Simulation summary

compound, symmetry, case, functional, remark, result, lab value
triclinic ScInN2, P1, "Ti_Sc (site 3 of 3), on 1 of 6 sublattice sites", HSE06, -, computed widest gap near the Fermi level 2.531 eV; computed gap between filled and empty levels 0.000 eV, -
monoclinic CaMnF5, C2/c, "Sn_Mn, on 1 of 4 sublattice sites", HSE06, not the ground state; doubtful, computed widest gap near the Fermi level 2.205 eV, -
Sn3O4, P21/c, "Ag substituting for Sn (3-fold site), 1 in 12", PBEsol, -, computed widest gap near the Fermi level 0.289 eV; computed gap between filled and empty levels 0.000 eV, "Sn3O4 (P21/c): band gap 2.46 eV (powder, nanostructure, UV-vis diffuse reflectance)"
Cu2CdGeTe4, I-42m, -, r2SCAN+rVV10, -, computed widest gap near the Fermi level 0.406 eV; computed gap between filled and empty levels 0.144 eV, -
monoclinic CdZn5S6, Cm, -, HSE06, -, computed widest gap near the Fermi level 2.999 eV; computed gap between filled and empty levels 2.999 eV, -
trigonal NaSrLaBr6, P3, "H_i[0], supercell of 27 atoms", DD-RSH-CAM, -, computed widest gap near the Fermi level 3.981 eV; computed gap between filled and empty levels 3.981 eV; net spin moment of the cell 1 μB; largest spin moment on one atom 0.653 μB, -
MgSnO2, Pmm2, "Sb substituting for Sn (site 1 of 2), 1 in 6", SCAN+rVV10, -, computed widest gap near the Fermi level 1.139 eV; computed gap between filled and empty levels 0.000 eV, -
rhombohedral LaAgSeTe, R-3m, "V_Ag[0], supercell of 32 atoms", r²SCAN, -, computed widest gap near the Fermi level 1.842 eV; computed gap between filled and empty levels 0.000 eV, -
triclinic TlBi2Cl7, P-1, "V_Cl[0] (site 2 of 7), supercell of 40 atoms", HSE06, -, computed widest gap near the Fermi level 1.998 eV; computed gap between filled and empty levels 1.681 eV; net spin moment of the cell 1 μB; largest spin moment on one atom 0.386 μB, -
chalcopyrite AgAlSe2, -, "Zr_Al, on 1 of 10 sublattice sites", r²SCAN, -, computed widest gap near the Fermi level 1.584 eV; computed gap between filled and empty levels 0.180 eV, "undoped AgAlSe2 (chalcopyrite, I-42d): band gap 2.55 eV"
monoclinic Cd8S4SeTe3, Cm, "Ag_Cd (site 4 of 8), x_Ag = 6.25%", HSE06, -, computed widest gap near the Fermi level 0.993 eV; computed gap between filled and empty levels 0.000 eV, -
orthorhombic K2ZnO2, Ibam, "Ag_K, on 1 of 12 sublattice sites", MN12-SX, -, computed widest gap near the Fermi level 2.887 eV; computed gap between filled and empty levels 2.887 eV, -
2H-MoS2, P63/mmc, "Br_S, on 1 of 16 sublattice sites", r2SCAN+D3(BJ), -, computed widest gap near the Fermi level 0.609 eV; computed gap between filled and empty levels 0.000 eV, -
orthorhombic Cs2CdS2, Ibam, "Zn_Cd, on 1 of 6 sublattice sites", r2SCAN+D4, -, computed widest gap near the Fermi level 2.826 eV; computed gap between filled and empty levels 2.826 eV, -
Zr3Ge2SiN8, Imm2, "neutral Si interstitial, 28-atom cell", evGW@r2SCAN, "doubtful: the cells may differ in a second way, such as a distortion that only some of them made, so their differences needn't come from the stated change", computed widest gap near the Fermi level 1.550 eV; computed gap between filled and empty levels 1.550 eV, -
orthorhombic Cd3HgS3Te, Pmm2, "Br_S (site 2 of 3), on 1 of 12 sublattice sites", r²SCAN, -, computed widest gap near the Fermi level 0.496 eV; computed gap between filled and empty levels 0.000 eV, -